First-principles data

crystal & space group & system & theory & remark & result & measured \\
\hline
trigonal Ru₃P₂ & P3̄m1 & - & DFT-r2SCAN & - & mass per unit volume 8.81 g/cm3; E_compound − E_competing phases -38 meV/atom; cohesive energy 5.69 eV atom⁻¹; density of states at the Fermi level 0.44 per eV per atom & - \\
orthorhombic chromium trioxide & Ama2 & - & r²SCAN+U & - & atomic volume 15 Å3/atom & volume 14.71 Å³/atom (diffraction) \\
rhombohedral Bi₅Cs₄Te₁₀ & R3̄m & - & DFT-r2SCAN & the magnetic order is undecided & max. atomic moment 0.17 μ_B; magnetisation μ_0M 0.01 T; magnitude of the spin polarization at the Fermi level 43 %; energy of the lowest non-ferromagnetic order relative to the ferromagnetic state 0.0 meV per magnetic atom & - \\
Rh3PbB2 & R-3m & (0001) surface & r²SCAN+rVV10 & - & E_vac − E_F 4.5 eV & - \\
ThPO & C2/m & - & r²SCAN+rVV10 & - & calculated band gap E_g 0.3 eV & - \\
tetragonal RuTcThP₂ & P4/nmm & - & DFT-r2SCAN & - & mass per unit volume 9.75 g/cm3; E_compound − E_competing phases 117 meV/atom; cohesive energy 6.00 eV atom⁻¹; density of states at the Fermi level 0.61 per eV per atom & - \\
(0001) trigonal Al₂Pt₂BaLi surface & P3̄m1 & - & r²SCAN+rVV10 & - & E_vac − E_F 1.8 eV & - \\
2H-C layer 20 µm thick doped at 4×10¹⁵ cm⁻³ & - & - & DFT-PBEsol & - & ΔE_f relative to the binaries 22.8 meV/atom & - \\
Y5IrPt2Sb2 & Cmcm & - & r²SCAN+rVV10 & - & heat of formation -1.2 eV atom⁻¹ & - \\
GdPdTl & P-62m & - & DFT-r2SCAN & - & atomic volume 23 Å3/atom & volume 22.09 Å³/atom (diffraction) \\
BaCu5S4 & Cm & - & DFT-r2SCAN & - & mass per unit volume 5.40 g/cm3; cohesive energy 4.01 eV atom⁻¹; density of states at the Fermi level 0.407 per eV per atom & - \\
orthorhombic strontium plumbate & - & - & DFT-r2SCAN & - & atomic volume 15 Å3/atom & volume 14.54 Å³/atom (diffraction) \\